{"compound": "defect chalcopyrite Ga2HgSe4", "method": "r2SCAN", "mass per unit volume [g/cm^3]": 5.948, "mean nearest-neighbour (NN) spacing [Å]": 2.460, "unit cell dimension a [Å]": 5.810, "c lattice constant [Å]": 10.85, "mean bond length between the Hg site and its 4 nearest neighbours [Å]": 2.677, "measured": "density 6.185 g/cm³ (tetragonal, X-ray density), a = 5.715, c = 10.78 Å (defect chalcopyrite, 298 K)"}
{"compound": "CoKO2", "space_group": "I-4, no. 82", "system": "ε_biax = -1.5% in the (001) plane", "method": "PBE", "strain component in the direction normal to (001) [%]": 3.124}
{"compound": "Al3Cu4", "space_group": "C2/m, no. 12", "system": "ε_biax = -2% in the (001) plane", "method": "PET-OMat-S (machine-learned potential)", "mean atomic volume [Å³/atom]": 13}
{"compound": "cubic O3SnSr", "method": "GW (G₀W₀@LDA)", "calculated electronic band gap [eV]": 3.2, "measured": "O3SnSr (perovskite, Pnma): optical gap 4.06 eV"}
{"compound": "Al3Ir", "space_group": "R-3m, no. 166", "system": "uniaxial strain ε = -1.6% along [1-100]", "method": "r2SCAN", "average transverse strain [%]": 0.334}
{"compound": "N2SiZn", "space_group": "P3m1, no. 156", "method": "optB88-vdW", "bulk modulus B_0 [GPa]": 163}
{"compound": "ordered Ge0.5Si0.5O2", "space_group": "C222_1, no. 20", "system": "+2% strain along the [001] axis, no transverse cell relaxation", "method": "PBEsol", "directionally averaged hole effective mass (harmonic mean) [mₑ]": 2.608, "strain energy [meV atom⁻¹]": 0.401, "longitudinal stress in uniaxial tension (+) or compression (−) [GPa]": 0.856}
{"compound": "SSeSn", "system": "sheet", "method": "PBEsol", "remark": "doubtful", "CBM depth below vacuum [eV]": 5.1}
{"compound": "YAH (AlO3Y)", "method": "PBE+D3(BJ)", "average electron effective mass [mₑ]": 0.40}
{"compound": "Ni2AuAg", "space_group": "C2/m", "system": "spins alternating (100) planes", "method": "PBE", "mass per unit volume [g/cm^3]": 12.08, "mean nearest-neighbour (NN) spacing [Å]": 2.688}
{"compound": "ordered GeS0.6Se1.4", "space_group": "Cm, no. 8", "method": "rev-vdW-DF2", "mean atomic volume [Å³/atom]": 22}
{"compound": "Ni3Pd2", "space_group": "Immm, no. 71", "system": "AFM stacking of FM (110) layers", "method": "PBE", "mean atomic volume [Å³/atom]": 13}
{"compound": "ordered Sn0.25Ge0.5Si0.25O2", "space_group": "Pmmm, no. 47", "method": "r2SCAN", "lowest zone-centre optic mode frequency (negative when imaginary) [cm-1]": 112.0}
{"compound": "Ca3ZnO4", "space_group": "P-6m2", "method": "MACE-MPA-0 (machine-learned potential)", "elastic stiffness coefficient c44 [GPa]": 57.97, "Voigt-Reuss-Hill Poisson ratio ν_VRH": 0.344}
{"compound": "ordered ZrCoSb0.75As0.25", "space_group": "P-43m, no. 215", "method": "RPBE", "elastic stiffness coefficient c44 [GPa]": 66.77, "Voigt-Reuss-Hill Poisson ratio ν_VRH": 0.261, "polycrystalline longitudinal sound velocity [km s⁻¹]": 5.556, "shear sound speed (polycrystalline) [km s⁻¹]": 3.160, "θ_D from elastic constants [K]": 393.1}
{"compound": "thiospinel Cr2FeS4", "system": "ε_biax = -1% in the (001) plane", "method": "PET-OMat-S (machine-learned potential)", "remark": "not the ground state", "mean atomic volume [Å³/atom]": 18, "measured": "unstrained Cr2FeS4 (Fd-3m): volume 17.83 Å³/atom (diffraction)"}